formula, space group, case, expt., method, remark, volume [Å³/atom]
SiP, P-3m1, -, "SiP (Cmc21): volume = 20.64 Å³/atom (293 K, diffraction)", BEEF-vdW, -, 22
Mo3ZrS8, Imm2, (010) plane strained biaxially by -2%, -, rev-vdW-DF2, -, 18
NiIrMnV, Pmmm, -, -, LDA, -, 12
WMo2TiSe8, P3m1, -, -, BEEF-vdW, -, 23
Fe3UB2, P6/mmm, (0001) plane strained biaxially by +3%, unstrained Fe3UB2 (P6/mmm): volume = 11.04 Å³/atom (diffraction), PBEsol, -, 11
MoCuO4-III, -, (001) plane strained biaxially by -1%, unstrained MoCuO4 (P-1): volume = 11.13 Å³/atom (diffraction), PBEsol, doubtful, 11
AgBiS2, R-3m, -, AgBiS2 (P-3m1): volume = 22.79 Å³/atom (diffraction), PBEsol, -, 21
Sn3V2S6Se4, P3m1, -, -, r²SCAN+D3(BJ), -, 22